Calculated properties

Calculations on ordered Cs0.5Li0.5FeCl3 (P1, triclinic) with r2SCAN+U+rVV10 yield a computed smallest direct band-gap energy E_g,dir of 3.01 eV.
Calculations on ordered Na0.5Li0.5CaF3 (R3, rhombohedral) with DFT-HSE06 yield a computed smallest direct band-gap energy E_g,dir of 9.19 eV and a computed fundamental gap including spin–orbit effects of 9.18 eV.
With DFT-HSE06, we obtain for GaFeSm3S7 (P63, hexagonal) (remark: 4f levels left out) a computed smallest direct band-gap energy E_g,dir of 2.81 eV.
With DFT-HSE06, we obtain for Al2MgSe4 (I-42m, tetragonal) a computed smallest direct band-gap energy E_g,dir of 3.19 eV and a computed fundamental gap including spin–orbit effects of 3.09 eV.
Calculations on ordered Cs0.5Rb0.5BH4 (P-3m1, trigonal) with DFT-r2SCAN yield a computed smallest direct band-gap energy E_g,dir of 6.74 eV.
With DFT-HSE06, we obtain for BiCa2Ba2SbSe (I4mm, tetragonal) a computed smallest direct band-gap energy E_g,dir of 1.01 eV, a computed fundamental gap including spin–orbit effects of 0.56 eV and a computed SOC-corrected minimum direct gap of 0.56 eV.
With DFT-HSE06, we obtain for Rb2KCl3 (Immm) a computed smallest direct band-gap energy E_g,dir of 6.40 eV and a computed fundamental gap including spin–orbit effects of 6.36 eV.
Calculations on W2MoTe2Se2S2 (P3m1) with DFT-HSE06 yield a computed smallest direct band-gap energy E_g,dir of 0.27 eV and a computed fundamental gap including spin–orbit effects of 0.00 eV.
Calculations on C6H10N3O11P2Tb (C2/c) with DFT-HSE06 (remark: 4f levels left out) yield a computed smallest direct band-gap energy E_g,dir of 4.94 eV.
With GW (G0W0@r2SCAN), we obtain for brannerite-type zinc metavanadate a computed smallest direct band-gap energy E_g,dir of 4.07 eV, a Z_VBM of 0.73, a quasi-particle pole strength at the conduction band bottom of 0.72, a computed fundamental gap including spin–orbit effects of 4.05 eV and a computed SOC-corrected minimum direct gap of 4.07 eV. As measured, it has a smallest direct gap of 2.6 eV (powder, diffuse reflectance) and a band gap of 2.09 eV (powder, diffuse reflectance).
With DFT-r2SCAN, we obtain for Ba2V2O7 (C2/m) a computed smallest direct band-gap energy E_g,dir of 3.80 eV. In the lab, Ba2V2O7 (P-1) shows a band gap of 3.09 eV (powder, UV-visible absorption edge).
With DFT-HSE06, we obtain for PbRb2P2O7 (C2/c, monoclinic) a computed smallest direct band-gap energy E_g,dir of 5.88 eV, a computed fundamental gap including spin–orbit effects of 5.17 eV and a computed SOC-corrected minimum direct gap of 5.33 eV.
Calculations on NpNaKO3 (P21/m, monoclinic) with DFT-HSE06 yield a computed smallest direct band-gap energy E_g,dir of 2.96 eV.
Calculations on GaK2I3 (Immm, orthorhombic) with r2SCAN+rVV10 yield a computed smallest direct band-gap energy E_g,dir of 3.12 eV and a computed fundamental gap including spin–orbit effects of 2.97 eV.
With DFT-HSE06, we obtain for Zn4KAsP2 (R-3m, rhombohedral) a computed smallest direct band-gap energy E_g,dir of 1.36 eV and a computed fundamental gap including spin–orbit effects of 1.13 eV.
With r2SCAN+rVV10, we obtain for MgRa2Cl6 (P21/c, monoclinic) a computed smallest direct band-gap energy E_g,dir of 5.71 eV and a computed fundamental gap including spin–orbit effects of 5.65 eV.
Calculations on Rb2AsF8 (C2/m, monoclinic) with DFT-HSE06 yield a computed smallest direct band-gap energy E_g,dir of 4.39 eV.
Calculations on Li4CrTaO6 (C2) with DFT-HSE06 yield a computed smallest direct band-gap energy E_g,dir of 4.87 eV and a computed fundamental gap including spin–orbit effects of 4.83 eV.
With DFT-HSE06, we obtain for CaYO4 (Cm, monoclinic) a computed smallest direct band-gap energy E_g,dir of 2.30 eV.
With DFT-HSE06, we obtain for C18H14N4OS (P21, monoclinic) a computed smallest direct band-gap energy E_g,dir of 3.45 eV and a computed fundamental gap including spin–orbit effects of 3.44 eV.
With DFT-HSE06, we obtain for TaMn2Na3S6 (C2/m, monoclinic) a computed smallest direct band-gap energy E_g,dir of 1.59 eV and a computed fundamental gap including spin–orbit effects of 1.52 eV.
With r2SCAN+rVV10, we obtain for AgCs4I3 (Cmmm, orthorhombic) a computed smallest direct band-gap energy E_g,dir of 2.42 eV and a computed fundamental gap including spin–orbit effects of 2.40 eV.
With DFT-HSE06, we obtain for TiSr2O3F2 (P4/nmm, tetragonal) a computed smallest direct band-gap energy E_g,dir of 4.71 eV and a computed fundamental gap including spin–orbit effects of 3.96 eV. Measurements on TiSr2O3F2 (P4/nmm) find a band gap of 3.36 eV (powder, 295 K, diffuse reflectance).
With DFT-HSE06, we obtain for Er2BaTe4 (Pnma, orthorhombic) (remark: 4f levels left out) a computed smallest direct band-gap energy E_g,dir of 1.34 eV, a computed fundamental gap including spin–orbit effects of 1.11 eV and a computed SOC-corrected minimum direct gap of 1.11 eV.
With DFT-HSE06, we obtain for SbTeI (antimony telluroiodide) (C2/m, monoclinic) a computed smallest direct band-gap energy E_g,dir of 1.62 eV, a computed fundamental gap including spin–orbit effects of 1.05 eV and a computed SOC-corrected minimum direct gap of 1.38 eV. Measurements on SbTeI (phase not stated) find an optical gap of 1.25 eV (along c, E parallel to c).
Calculations on CrYSeO6 (P-31c, trigonal) with DFT-HSE06 yield a computed smallest direct band-gap energy E_g,dir of 3.91 eV.
With GW (G0W0@r2SCAN), we obtain for GaO (gallium monoxide) (Imm2, orthorhombic) a computed smallest direct band-gap energy E_g,dir of 3.54 eV, a Z_VBM of 0.78, a quasi-particle pole strength at the conduction band bottom of 0.82, a computed fundamental gap including spin–orbit effects of 3.54 eV and a computed SOC-corrected minimum direct gap of 3.54 eV.
With DFT-HSE06, we obtain for LiTlAg2Br6 (R3) a computed smallest direct band-gap energy E_g,dir of 1.39 eV, a computed fundamental gap including spin–orbit effects of 1.38 eV and a computed SOC-corrected minimum direct gap of 1.38 eV.
Calculations on ScNbO4 (scandium niobate) (C2/c, monoclinic) with DFT-HSE06 yield a computed smallest direct band-gap energy E_g,dir of 5.06 eV and a computed fundamental gap including spin–orbit effects of 4.92 eV. Experimentally, ScNbO4 (monoclinic wolframite-type, P2/c) has a band gap of 4.8 eV (powder, UV-vis diffuse reflectance).
Calculations on PuPO4F (Pnma, orthorhombic) with DFT-HSE06 yield a computed smallest direct band-gap energy E_g,dir of 2.93 eV.
Calculations on PtCuY2Ba2O8 (Pnma, orthorhombic) with DFT-HSE06 yield a computed smallest direct band-gap energy E_g,dir of 2.79 eV and a computed fundamental gap including spin–orbit effects of 2.69 eV.
With DFT-HSE06, we obtain for C9H10CuN6O (P-1, triclinic) a computed smallest direct band-gap energy E_g,dir of 2.98 eV.